Simulation summary

Crystal & Symmetry & System & Method & Remark & Calculated VBM–CBM gap [eV] & expt. \\
\hline
CuCd2GaTe4 & I-42m, #121 & - & r2SCAN+rVV10 & - & 0.8 & - \\
ordered CoTe0.5Se0.5 & P-6m2, #187 & - & r2SCAN+rVV10 & - & 0.0 & - \\
CdReF6 & R-3, #148 & - & r²SCAN & - & 2.5 & - \\
Lu2SbO3Br3 & P-3m1, #164 & - & HSE & - & 2.5 & - \\
RbTlSeO3 & P-3 & - & r²SCAN & - & 3.1 & - \\
tetragonal SrCuO2 & - & - & r2SCANh & - & 1.5 & SrCuO2 (Cmcm): optical gap 1.42 eV (roughly, for light polarised along the Cu–O chains, at 300 K, by optical absorption and photoreflectance, on a single crystal) \\
KTlO & C2/m, #12 & - & HSE & - & 1.9 & - \\
dhcp Nd & P63/mmc & - & r²SCAN & 4f levels left out & 0.0 & band gap 0 eV (dhcp, a metal, no gap) \\
CsH3 & R3m & start: HSE06 & GW (G₀W₀@HSE06) & - & 5.8 & - \\
LiPO3 & C2/c & - & HSE & - & 8.1 & - \\
Ba5PbP2 & C2/c, #15 & - & HSE & - & 0.6 & - \\
Cu4AsTe3 & Fmm2, #42 & - & r²SCAN & - & 0.0 & - \\